DFT results

We ran r²SCAN on Nd6La13O28 [P-3m1] and found that its ΔH_f is -3.6 eV/atom.
When HfGe4O10 [C2/m] is calculated with r²SCAN, the ΔH_f is -2.1 eV/atom.
When InTi2P3O12 [R-3c] is calculated with HSE, the ΔH_f is -2.5 eV/atom.
When Ag3PO4 [P-43n] is calculated with r²SCANh, the ΔH_f is -1.3 eV/atom. Experiment gives it a formation enthalpy of -1005 kJ/mol (298 K).
When RuSb2 [Pa-3] is calculated with r²SCAN, the ΔH_f is 0.0 eV/atom. In the lab, RuSb2 (Pnnm) shows a formation enthalpy of -50.4 kJ/mol (give or take 0.016, by direct synthesis calorimetry).
We ran r²SCAN+D4 on AuBi4Te3 [R-3m] and found that its ΔH_f is -0.1 eV/atom.
We ran r²SCAN+rVV10 on InGa2AlO6 [Pna21] and found that its ΔH_f is -2.4 eV/atom.
When PbCu2Ni3 [P4/nmm] is calculated with r²SCAN, the ΔH_f is 0.1 eV/atom.